At the PET-OMat-S (machine-learned potential) level, Cu8Al in I4/mmm (remark: without LO-TO splitting) shows a highest zone-center phonon frequency of 284 cm⁻¹.
At the PET-OMAD-S (machine-learned potential) level, NbTiVSi6 in Fmm2 shows a lowest optical phonon at the zone centre (negative if imaginary) of 111.8 cm⁻¹.
According to r2SCAN, Y2Sc3N5 in R3m (remark: doubtful) has a mean electron effective mass of 0.92 electron masses.
According to HSE06, ordered Mo0.5W0.5TiSi2 in Pmm2 (remark: doubtful: it includes the strain energy of another functional's geometry) has a formation energy of -0.32 eV per atom.
At the LDA level, Lu4O in Pm-3m shows a formation energy of -1.22 eV per atom.
According to LDA, HfAgGa2 in P4/mmm (on the lattice of NbAgGa2) has a calculated band gap of 0.00 eV.
At the SCAN level, ordered ScTe0.5S0.5 in P6_3/mmc (-2.4% biaxial strain in the (0001) plane) shows a density of states within about 0.2 eV of the Fermi level of 0.302 states/eV per atom, an energy relative to the unstrained cell of 10.14 meV/atom and a mean in-plane stress, positive in tension of -2.971 GPa.
At the r2SCAN level, LaCdO2Br in I4mm shows a lattice constant a of 4.168 Å, a lattice constant c of 12.39 Å, a density of 5.606 g/cm³, a mean distance to the nearest neighbour of 2.502 Å and a mean distance from Cd to its 4 nearest neighbours of 2.225 Å.
At the PET-OMAD-S (machine-learned potential) level, SrAuLiSi2 in I-4m2 shows a bulk modulus of 69 GPa.
According to r2SCAN0, ScPO4 in P2/c has a calculated band gap of 6.46 eV. Measurements on ScPO4 (I41/amd) find an optical gap of 7.5 eV (powder, exciton peak in VUV luminescence excitation spectrum).
At the CHGNet 0.3.0 (machine-learned potential) level, SbCrO3 in R3c shows a volume of 12.8 Å³ per atom.
According to PBEsol+D3(BJ), GaS in R3m has a volume of 20.2 Å³ per atom. In experiments on GaS (P63/mmc), the volume is 21.57 Å³/atom (diffraction).